Q: What does DD-r²SCANH with spin-orbit coupling give for BaYF5 (space group C2/c, no. 15)?
A: The calculated band gap is 12.52 eV.

Task: estimate the r²SCAN result for ScZr7 (space group P-6m2).
Answer: calculated band gap 0.00 eV

Task: estimate the evGW0 result for Ge2SeS (space group P21/m, no. 11).
Answer: calculated band gap 1.77 eV
In experiments on Ge2SeS (alloy, Pnma), the band gap is 1.28 eV (optical absorption).

Q: What does r²SCAN+rVV10 give for Ca3MgO (space group Pm-3m, no. 221)?
A: The calculated band gap is 0.00 eV.

Q: What does HSE06 with spin-orbit coupling give for Ag2GeTe2S (space group Cmc21, no. 36)?
A: The calculated band gap is 0.62 eV.

Q: What does HSE06 give for Ti3Sn7O20 (space group Cmmm)?
A: The calculated band gap is 3.23 eV.

Q: What does HSE06 give for Sr2CaO3 (space group Fddd, no. 70)?
A: The calculated band gap is 4.89 eV.

Task: estimate the r²SCAN+rVV10 result for Sn2Te2Se (space group Pnma, no. 62).
Answer: calculated band gap 0.00 eV

Task: estimate the G0W0 with spin-orbit coupling result for LiNb3O8 (space group P21/c).
Answer: calculated band gap 4.82 eV
In the lab, it shows a band gap of 3.89 eV (powder, optical absorption edge).

Task: estimate the r²SCAN+rVV10 result for potassium tritelluride (space group Pnma, no. 62).
Answer: calculated band gap 0.80 eV

Task: estimate the an optimally tuned hybrid with spin-orbit coupling result for tetragonal strontium hafnate.
Answer: calculated band gap 6.47 eV
As measured, SrHfO3 (cubic perovskite, Pm-3m) has a band gap of 6.1 eV.

Q: What does an optimally tuned hybrid with spin-orbit coupling give for Cu2ZnIn2S5 (space group Cm, no. 8)?
A: The calculated band gap is 1.43 eV.

Q: What does HSE06 give for Sr32TaV7N32 (space group P1)?
A: The calculated band gap is 0.58 eV.

Task: estimate the GW (G₀W₀@r²SCAN) result for wurtzite beryllium oxide (start: r²SCAN).
Answer: calculated band gap 11.18 eV
Experiment gives it a band gap of 10.6 eV (wurtzite).

Task: estimate the HSE06 result for Hf2ZrN4 (space group Fd-3m, no. 227).
Answer: calculated band gap 1.79 eV

Task: estimate the r²SCAN result for LiPtBi (space group F-43m, no. 216).
Answer: calculated band gap 0.00 eV

Task: estimate the r²SCAN-L result for nickeline (nickel arsenide).
Answer: calculated band gap 0.00 eV
Measurements on NiAs (P63/mmc) find a band gap of 0 eV (niccolite, metallic, no gap).

Q: What does HSE06 give for Sc2GeS (space group I41/amd, no. 141)?
A: The calculated band gap is 0.00 eV.

Task: estimate the r²SCAN result for neodymium tantalate (space group P2/c, no. 13) (remark: 4f levels left out).
Answer: calculated band gap 4.49 eV

Q: What does evGW0 give for LiGe2N3 (space group Cmc21, no. 36)?
A: The calculated band gap is 5.23 eV.
Experimentally, LiGe2N3 (Cmc21) has an optical gap of 3.9 eV (at room temperature, by diffuse reflectance, on a powder).

Task: estimate the HSE06 result for BaSrCaWO6 (space group Cm, no. 8).
Answer: calculated band gap 4.50 eV

Task: estimate the r²SCAN result for SmHO (space group F-43m) (remark: 4f levels left out).
Answer: calculated band gap 3.94 eV

Task: estimate the HSE06 result for Cu2ZnSnTe2Se2 (space group C2).
Answer: calculated band gap 0.55 eV

Task: estimate the PBE0 result for monoclinic indium niobate.
Answer: calculated band gap 5.63 eV